Calculations on SnPbSi2Ge4 [I-4] (+2% equibiaxial strain in (001), other strain components zero) with r2SCAN meta-GGA yield an average nearest-neighbor distance ⟨d_NN⟩ of 2.510 Å, a shortest Si–neighbor distance in the first coordination shell of 2.440 Å and a longest center-to-vertex distance in the Si coordination polyhedron of 2.450 Å.
With DFT-LDA, we obtain for SrCaRuTaO6 [F-43m] a net magnetic moment μ of 0.04 μB/atom.
Calculations on ScPb2TaSe6 [Fm-3m] with MACE-MPA-0 (machine-learned potential) (remark: without LO-TO splitting) yield a highest-frequency Γ mode without LO–TO splitting of 261 cm^-1.
Calculations on HfPtS4 [P2/m] with GW (G0W0@PBE) (remark: doubtful: the step to a band edge, which was taken from another method's bands, may not hold here) yield a computed minimum vertical band gap of 1.472 eV.
With DFT (PBEsol), we obtain for CoAg2Cu [Pmm2] a density of electronic states g(E) within roughly 0.2 eV on either side of the Fermi level of 0.952 states/eV per atom, a DOS spin polarization near E_F of -67.93 % and a maximum local spin moment of 1.624 μ_B.
Calculations on olivine lithium manganese arsenate (+1% uniaxial deformation along [001]) with r2SCAN meta-GGA (remark: not the ground state) yield a net magnetic moment μ of 0.71 μB/atom.
Calculations on CoNi3Si4 [Pm] (+1% (100) biaxial strain) with DFT (PBEsol) yield an average volume per atom of 11.8 Å3/atom.
With DFT (PBEsol), we obtain for NiAg3 [Pm-3m] (on the lattice of PtAg3) an average nearest-neighbor distance ⟨d_NN⟩ of 2.834 Å and an average Ni-site bond length (12 nearest neighbors) of 2.834 Å.
Calculations on Si2Bi2O [I4/mmm] with DFT (PBEsol) yield a density of electronic states g(E) within roughly 0.2 eV on either side of the Fermi level of 0.364 states/eV per atom.
Calculations on hexagonal diamond silicon [P6_3/mmc] (+2.4% uniaxial deformation along [0001]) with DFT-LDA yield a CBM effective mass of 0.27 m0. Measurements on unstrained Si (phase not stated) find an electron mass of 0.19 m_e (lowest value of the anisotropic mass).
With DFT (PBE), we obtain for Nb2RuIrO8 [Cmmm] (+1.5% uniaxial deformation along [010]) a computed energy band gap of 0.00 eV.
Calculations on HgZnGa4S8 [C2] with DFT (PBE) yield an average volume per atom of 22.3 Å3/atom.
Calculations on Au4Ag [C2/m] with PET-OMAD-S (machine-learned potential) (remark: without LO-TO splitting) yield a highest-frequency Γ mode without LO–TO splitting of 147 cm^-1.
With DFT (PBEsol), we obtain for ZrS2 [P42/nmc] (remark: doubtful) a mean clamped-ion dielectric constant of 15.35. In the lab, ZrS2 (CdI2 type, P-3m1) shows an electronic permittivity of 9.23 (in the basal plane, 298 K, infrared reflectance).
With r2SCAN meta-GGA, we obtain for TaZrSi2 [R-3m] (+2% equibiaxial strain in (0001), other strain components zero) an electronic density of states at the Fermi level N(E_F) of 0.563 states/eV per atom, a strain energy per atom of 13.16 meV atom⁻¹ and an avg. in-plane stress (+ = tension) of 5.641 GPa.
With PBE0, we obtain for Sc2LaAlO6 [R3] a computed energy band gap of 6.64 eV.
Calculations on Zn2SnGeO6 [R3] (+1.5% biaxial strain in the (0001) plane) with r2SCAN meta-GGA yield a cell length a of 5.235 Å, a lattice constant c of 13.73 Å, a density ρ of 6.391 g/cm³, an average nearest-neighbor distance ⟨d_NN⟩ of 1.960 Å, a shortest Sn–neighbor distance in the first coordination shell of 2.053 Å and a longest center-to-vertex distance in the Sn coordination polyhedron of 2.114 Å.
Calculations on Sc4AlN5 [C2/m] with r2SCAN meta-GGA yield a lowest optical phonon frequency at Γ (imaginary shown as negative) of 198.5 cm^-1.
Calculations on IrCoNiSi6 [I4mm] (P = 6 GPa) with SevenNet-0 (machine-learned potential) yield an average volume per atom of 13.5 Å3/atom.
With PBE+D3(BJ), we obtain for RuCoBr6 [P-31m] an average volume per atom of 25.8 Å3/atom.
Calculations on LiCO2 [P2_1/c] with DFT-LDA yield a formation energy of -1.93 eV/atom. As measured, it has a formation enthalpy of -1375 kJ/mol for Li2C2O4 (powder, 298.15 K, solution calorimetry).
With DFT (PBE), we obtain for CrGa4 [C2/m] (-2% biaxial strain in the (001) plane) a longest center-to-vertex distance in the Cr coordination polyhedron of 3.034 Å and a strain perpendicular to the (001) plane of 1.600 %.
Calculations on NaBi [P4/mmm] with optB88-vdW yield a density of electronic states g(E) within roughly 0.2 eV on either side of the Fermi level of 0.413 states/eV per atom, a shear modulus (VRH average) of 14.94 GPa, a modulus of elasticity (Hill average) of 38.33 GPa, a c11 of 70.37 GPa, a c12 of 10.37 GPa and a c13 of 15.11 GPa.
With DFT (PBEsol), we obtain for FePt4Co3 [P-4m2] an average volume per atom of 13.0 Å3/atom.
With r2SCAN meta-GGA, we obtain for Li3La [Pm-3m] a formation energy of 0.28 eV/atom.
With DFT (PBEsol), we obtain for an ultrathin sheet of Ti3S4Se2 a density of electronic states g(E) within roughly 0.2 eV on either side of the Fermi level of 0.224 states/eV per atom.
Calculations on Nb2VCN2 [P-3m1] with SevenNet-0 (machine-learned potential) yield an average volume per atom of 10.5 Å3/atom.
Calculations on Pb2SnI6 [P3m1] (+4.5% biaxial strain in the (0001) plane, other dimensions held) with DFT-LDA yield a hole conductivity effective mass (directional harmonic mean) of 1.975 m0.
With DFT (PBE), we obtain for Co4AlSi4 [P4/mmm] a net magnetic moment μ of 0.03 μB/atom.
Calculations on an ultrathin sheet of SnGeTe2 (+1% in-plane biaxial strain) with DFT-LDA yield a computed energy band gap of 0.76 eV.
Calculations on WMoS4 [P-6m2] (-1.5% biaxial strain in the (0001) plane) with GFN1-xTB (tight binding) (remark: doubtful: it relaxed to a cell whose proportions differ from the given one's by over 8%) yield a strain energy per atom of 5.359 meV atom⁻¹ and an avg. in-plane stress (+ = tension) of -3.391 GPa.
With DFT (PBE), we obtain for W3Mo5N8 [Cm] (+1.5% uniaxial strain along [001]) a cell length a of 9.904 Å, a b-axis lattice constant of 5.717 Å, a lattice constant c of 5.793 Å, a density ρ of 11.58 g/cm³, an average nearest-neighbor distance ⟨d_NN⟩ of 2.167 Å and a shortest Mo–neighbor distance in the first coordination shell of 2.149 Å.